| Crystal | Symmetry | Theory | Bulk modulus [GPa] | lab value |
|---|---|---|---|---|
| rhombohedral CdPbTe2 | R-3m, No. 166 | DFT (PBE) | 43 | - |
| trigonal Ta2HfC3 | P-3m1, No. 164 | PET-OMat-S (machine-learned potential) | 281 | - |
| monoclinic Nb3TaP3N | Pm, No. 6 | PET-OMat-S (machine-learned potential) | 207 | - |
| Fe2CoNi | Pmmm | DFT (PBEsol) | 188 | - |
| zinc-blende InP | F-43m | DFT (r2SCAN) | 69 | bulk modulus 71 GPa (from measured elastic constants) |
| monoclinic ordered SnS1.4Se0.6 | Cm, No. 8 | PET-OMAD-S+D3(BJ) (machine-learned potential) | 43 | - |
| monoclinic ordered Sn0.5Si0.375Ge0.125 | Cm, No. 8 | PET-OMat-S (machine-learned potential) | 50 | - |
| trigonal Al6As2PSb3 | P31m, No. 157 | PET-MAD-S 1.6 (machine-learned potential) | 60 | - |
| chalcopyrite silver gallium ditelluride | - | DFT (r2SCAN) | 47 | bulk modulus 35.7 GPa (chalcopyrite) |
| tetragonal ordered In0.2Ga0.8As | I-4, No. 82 | SevenNet-0 (machine-learned potential) | 53 | - |
| monoclinic Zn3CdMg2O6 | Cm, No. 8 | MACE-MPA-0 (machine-learned potential) | 112 | - |
| Mg2Y4Ge3Sb | Amm2 | PET-MAD-S 1.6 (machine-learned potential) | 65 | - |
| triclinic ordered Ga2Te2.5S0.5 | P1, No. 1 | PET-OMAD-S (machine-learned potential) | 27 | - |
| monoclinic Al3PtNiRu | C2/m, No. 12 | PET-OMat-S (machine-learned potential) | 179 | - |
| rhombohedral AlSc2InO6 | R3, No. 146 | SevenNet-0 (machine-learned potential) | 173 | - |
| monoclinic CuCo2 | P2/m, No. 10 | PET-OMat-S (machine-learned potential) | 177 | - |
| TaMo3S6Se2 | Pm | GFN1-xTB (tight binding) | 53 | - |
| tetragonal Cu2ScY | P4/mmm, No. 123 | DFT (PBE) | 77 | - |
| monoclinic AsP2N5 | Cm, No. 8 | SevenNet-0 (machine-learned potential) | 101 | - |
| hexagonal SbNbS4 | P-6m2, No. 187 | PBE+D3(BJ) | 46 | - |
| monoclinic GaAl2InAs3Sb | Cm, No. 8 | MACE-MPA-0 (machine-learned potential) | 59 | - |
| rhombohedral Al4GaAs3Sb2 | R3m, No. 160 | PET-OMat-S (machine-learned potential) | 57 | - |
| In6Al2As5PSb2 | Imm2 | PET-MAD-S 1.6 (machine-learned potential) | 55 | - |
| monoclinic SnSi5 | P2/m, No. 10 | GFN1-xTB (tight binding) | 79 | - |
| HgZnSe2 | P63mc | Stillinger-Weber (force field) | 59 | - |
| zinc blende mercuric selenide | F-43m, No. 216 | DFT (LDA) | 58 | bulk modulus 50 GPa (zincblende) |
| trigonal Ga2In4As5Sb | P3m1, No. 156 | PET-OMat-S (machine-learned potential) | 49 | - |
| triclinic Pb2Li6NaKO8 | P1, No. 1 | DFT (PBEsol) | 63 | - |
| triclinic InAlSc2Ga4O12 | P1, No. 1 | DFT (PBEsol) | 152 | - |
| 3C-carborundum | F-43m, No. 216 | PET-OMat-S (machine-learned potential) | 211 | bulk modulus 227 GPa (3C, Raman) |
| rhombohedral ScAlO3 (scandium orthoaluminate) | R-3, No. 148 | DFT (PBE) | 197 | ScAlO3 (Pnma): bulk modulus 218 GPa (isothermal equation of state from diffraction to 5.2 GPa) |
| tetragonal Fe2Li2PAs | P4mm, No. 99 | PET-OMat-S (machine-learned potential) | 67 | - |